Calculated properties

crystal & symmetry & case & functional & theoretical band gap [eV] & experiment \\
\hline
monoclinic As2 S3 & C2 & - & HSE06 & 2.01 & As2 S3 (amorphous): optical gap = 2.32 eV (300 K, liquid quenched) \\
trigonal As2 Be2 Mg1 & P-3m1 & - & HSE06 & 0.98 & - \\
YB3O6 & P1 & - & HSE06 & 6.97 & - \\
LuSbTe & P4/nmm & - & PBEsol & 0.00 & - \\
NaPa2TaO8 & I-42m & - & HSE06 & 4.70 & - \\
rhombohedral Bi1 I3 & R-3c & - & HSE06 & 1.85 & Bi1 I3 (hexagonal, R-3): band gap = 1.73 eV (298 K) \\
tetragonal As1 Hg1 K1 & P4/nmm & - & r2SCAN & 0.00 & As1 Hg1 K1 (P63/mmc): band gap = 0.14 eV (single crystal, thermal activation fit of resistivity) \\
orthorhombic Br1 Cl3 Cs2 Ge1 & Imm2 & - & HSE06 & 1.99 & - \\
Mg3GeS4 & R3m & - & HSE06 & 0.53 & - \\
cubic Ni3 Si8 & Pm-3m & - & PBEsol & 0.00 & - \\
tetragonal Al1 Cl4 Li1 & P-42c & - & r2SCAN+rVV10 & 6.20 & - \\
monoclinic Ga2 S3 & C2/m & - & HSE06 & 1.68 & Ga2 S3 (Cc): band gap = 2.8 eV \\
β-Li2TiO3 & C2/c & - & HSE06 & 4.86 & - \\
rhombohedral C1 F1 K3 O3 & R3m & - & HSE06 & 5.73 & - \\
tetragonal Ga2 S2 Te1 & I4_1md & - & DD-r2SCANH with spin-orbit coupling & 3.29 & - \\
hexagonal Y2O2S & P-3m1 & - & DD-r2SCANH with spin-orbit coupling & 4.82 & band gap = 4.7 eV \\
orthorhombic K1 Mn2 Sb1 Se1 & Cmcm & - & HSE06 & 1.96 & - \\
orthorhombic Ca1 I2 & Pbca & - & r2SCAN & 4.17 & Ca1 I2 (P-3m1): band gap = 6.0 eV \\
tetragonal Be3 Po4 Zn1 & I-42m & - & HSE06 & 1.85 & - \\
tetragonal C1 Mo2 Ti1 & I4/mmm & - & PBE & 0.00 & - \\
cubic Cl6 Cs2 Zr1 & Fm-3m & - & an optimally tuned hybrid with spin-orbit coupling & 6.88 & Cl6 Cs2 Zr1 (Fm-3m): optical gap = 4.77 eV (nanostructure, UV-visible absorption onset) \\
Na2TiTeO6 & Fm-3m & - & HSE06 & 3.54 & - \\
rhombohedral Na1 O3 Ta1 & R3c & - & HSE06 & 4.44 & Na1 O3 Ta1 (perovskite): band gap = 4.0 eV (approximate value) \\
CsCo2S2 & I4/mmm & - & r2SCAN & 0.00 & - \\
orthorhombic Ge1 La2 Ru1 & Amm2 & - & PBE & 0.00 & - \\
cubic ordered Ba0.5Sr0.25Ca0.25 & Fm-3m & - & r2SCAN & 0.00 & - \\
cubic C2 Mg1 N2 & P-43m & - & GW (G0W0 from r2SCAN) & 11.18 & - \\
cubic Cs2 F6 Rb1 Y1 & Fm-3m & - & HSE06 & 8.32 & - \\
monoclinic Al3 F13 K4 & C2/m & without spin polarization & r2SCAN+rVV10 & 7.44 & - \\
MoO2Cl2 & Cc & - & HSE06 & 3.17 & - \\
tetragonal Mg1 Se2 Tl2 & P-4m2 & - & DD-r2SCANH with spin-orbit coupling & 1.30 & - \\
Ba2OS & R-3m & - & r2SCAN+rVV10 & 2.35 & - \\